{"formula": "beta-CeKF₄", "xc": "r2SCAN+U", "cell volume per atom [Å^3/atom]": 15.5}
{"formula": "monoclinic Ag₄K₂Se₃", "sg": "C2/m", "xc": "DFT-r2SCAN", "cell volume per atom [Å^3/atom]": 25.1, "experiment": "volume 24.69 Å³/atom (diffraction)"}
{"formula": "Pd2CuSb", "sg": "Fm-3m", "xc": "DFT-r2SCAN", "cell volume per atom [Å^3/atom]": 15.7}
{"formula": "monoclinic CoCa₃O₆", "sg": "C2", "xc": "r2SCAN+U", "cell volume per atom [Å^3/atom]": 12.6}
{"formula": "trigonal Tl₃K₆Cl₁₄", "sg": "P3", "xc": "r2SCAN+rVV10", "cell volume per atom [Å^3/atom]": 29.4}
{"formula": "triclinic C₁₄H₁₀IN₃O₂", "sg": "P-1", "xc": "r2SCAN+rVV10", "cell volume per atom [Å^3/atom]": 10.8}
{"formula": "orthorhombic Mg₂Ca₄Ba₅", "sg": "Pbam", "xc": "DFT-r2SCAN", "cell volume per atom [Å^3/atom]": 50.1}
{"formula": "tetragonal FeK₂CsCl₅", "sg": "I4/mcm", "xc": "r2SCAN+U+rVV10", "cell volume per atom [Å^3/atom]": 28.7}
{"formula": "LaRh2Pt3", "sg": "Cmmm", "xc": "DFT-r2SCAN", "cell volume per atom [Å^3/atom]": 18.1}
{"formula": "hexagonal Mg₆Ba₂Si₃", "sg": "P-62m", "xc": "DFT-r2SCAN", "cell volume per atom [Å^3/atom]": 26.0}
{"formula": "strontium-intercalated graphite (SrC₆)", "xc": "DFT-r2SCAN", "cell volume per atom [Å^3/atom]": 11.4}
{"formula": "hexagonal PtSrAs", "sg": "P-6m2", "xc": "DFT-r2SCAN", "cell volume per atom [Å^3/atom]": 23.6}
{"formula": "Cr2Ni5Ru", "sg": "Immm", "xc": "DFT-r2SCAN", "cell volume per atom [Å^3/atom]": 11.6}
{"formula": "monoclinic PmNd₂CeN₄", "sg": "P2/m", "xc": "DFT-r2SCAN", "cell volume per atom [Å^3/atom]": 16.7}
{"formula": "SrMnF6", "sg": "R-3m", "xc": "r2SCAN+U", "cell volume per atom [Å^3/atom]": 12.4}
{"formula": "trigonal PuMnTlCl₆", "sg": "P-31c", "xc": "r2SCAN+U+rVV10", "cell volume per atom [Å^3/atom]": 30.2}